DFT results

Ir6Cd3AlGa2 in Cmmm | MS-B86bl | electronic DOS in a window of about ±0.4 eV centered on the Fermi energy: 0.456 states/eV per atom
ordered Mg0.5Zn0.5BeSe0.5S1.5 in Cm | DFT (r2SCAN) | orientationally averaged effective hole mass (harmonic average): 0.511 m0 | maximum zone-centre phonon frequency ω_max of the modelled cell: 544.7 cm⁻¹ | formation energy referenced to the P-42m phases of MgBe2ZnSe4 and MgBe2ZnS4: 8.428 meV/atom
Ta5Ni in P2/m | MACE-MPA-0 (machine-learned potential) | V/N: 17 Å³/atom
Ti2PdPtZn2In2 in P-4m2 | PET-OMat-S (machine-learned potential) (remark: without LO-TO splitting) | ω_max(Γ): 223 cm⁻¹
Sn7S5Se2 in R-3m | DFT (LDA) | calculated bandgap energy: 0.0 eV
ScSb3SeTe5 in R3m | r²SCAN+D3(BJ) | V/N: 31 Å³/atom
InGaAlAs3 in P3m1 | PBEsol+D3(BJ) | calculated smallest valence-to-conduction band gap at the same k-point: 0.322 eV
Be3ZnSeTe3 in Pm, -1% biaxial strain in the (100) plane | DFT (r2SCAN) | minimum optical phonon frequency ω_min at the Γ point (imaginary modes negative): 57.48 cm⁻¹
3R-CuAlO2 | MACE-MPA-0 (machine-learned potential) (remark: without LO-TO splitting) | ω_max(Γ): 723 cm⁻¹; vs expt.: highest zone-centre phonon 767.2 cm⁻¹ (rhombohedral delafossite, Raman spectroscopy)
Ni10SiGe in P-1 | hybrid DFT (HSE06) (remark: doubtful) | V/N: 11 Å³/atom
RbBrF2 in P6_3/mmc | DFT-PBEsol | low-frequency dielectric constant: 5
YPdAs in P6_3mc | DFT (r2SCAN) | lattice parameter a: 4.308 angstrom | lattice parameter c: 7.436 angstrom | crystal density: 7.509 g/cm3 | mean nearest-neighbor separation: 2.676 angstrom
V2O5 in P-1, at 6 GPa | DFT (LDA) | V/N: 11 Å³/atom; vs expt.: V2O5 (Pmmn) at ambient pressure: volume 12.65 Å³/atom (diffraction)
ordered HgS0.5Se0.5 in I-42d | DFT (r2SCAN) (remark: doubtful: two programs disagree under PBEsol) | ΔHf: -0.2 eV atom⁻¹
Ca2YGa3 in P4/mmm | DFT-PBEsol | ρλ along the c-axis: 23.54 10⁻¹⁶ Ω m² | Poisson's ratio (Hill): 0.210 | polycrystalline longitudinal elastic wave velocity vl: 4.609 km s⁻¹ | vt (polycrystal): 2.791 km s⁻¹ | Debye temperature (elastic): 323.1 K
TaNbPd3 in Cmcm, on the lattice of TaNbAu3 | PET-OMAD-S (machine-learned potential) | minimum optical phonon frequency ω_min at the Γ point (imaginary modes negative): 59.06 cm⁻¹